Ba$_2$FeTaO$_6$ (barium iron tantalate) [P4/mmm]; PBEsol; elastic constant C13 90.03 GPa; elastic constant C33 176.3 GPa; elastic constant C44 95.88 GPa; largest spin moment on one atom 3.363 μB
Si$_3$As$_3$N (0001) [P6$_3$/m], t$_{film}$ = 7.7 Å; HSE06@PBE; ionization energy 5.1 eV
Cs2TeBr3Cl3 [Fmm2]; r2SCAN; hole mass (harmonic mean over directions) 1.462 m_e
Hf$_3$Si$_3$N$_8$ [R3], neutral Hf vacancy (VHf), 28-atom supercell, referenced to the pure elements; LDA (remark: doubtful: it includes the strain energy of another functional's geometry); formation energy 11.9 eV
Si$_3$C (11$\bar{2}$0) [R3m], t$_{film}$ = 16.5 Å; PBEsol; surface energy 0.8 J/m²
monoclinic zirconium(IV) oxide, neutral O vacancy (VO) (3-fold site), supercell of 24 atoms; PBEsol; theoretical widest gap near the Fermi level 2.843 eV; theoretical gap between filled and empty levels 0.584 eV; vs measured: undoped ZrO2 (P21/c): band gap = 5.5 eV
wurtzite aluminium antimonide (10$\bar{1}$0) [P6$_3$mc], t$_{film}$ = 11.3 Å; PBEsol; theoretical band gap 1.0 eV; vs measured: bulk AlSb (phase not stated): band gap = 1.6 eV (indirect, approximate absorption edge, optical absorption)
Ga$_2$AlN$_3$ [Cmc2$_1$], Hg-for-Al substitution (HgAl), sublattice concentration 1/4; PBEsol; lattice constant a 3.183 Å; lattice constant b 16.71 Å; lattice constant c 5.202 Å; mean distance from the doped site to its 4 nearest neighbours 2.193 Å; change in volume per atom 4.245 %
HfNbCN [R3m]; LAK; density of states within about 0.4 eV of the Fermi level 0.307 states/eV per atom
Sn2GeSeTe2 [P3m1], neutral O interstitial, 24-atom cell, from the pure elements; r2SCAN; formation energy -0.8 eV
FeB4 [Pnnm], (010) surface, 10.5 Å film; PBE (remark: doubtful); density of states within about 0.2 eV of the Fermi level 0.261 states/eV per atom
CuPt-ordered GaAlAs$_2$ (11$\bar{2}$0), t$_{film}$ = 16.0 Å; r2SCAN; electron affinity 4.2 eV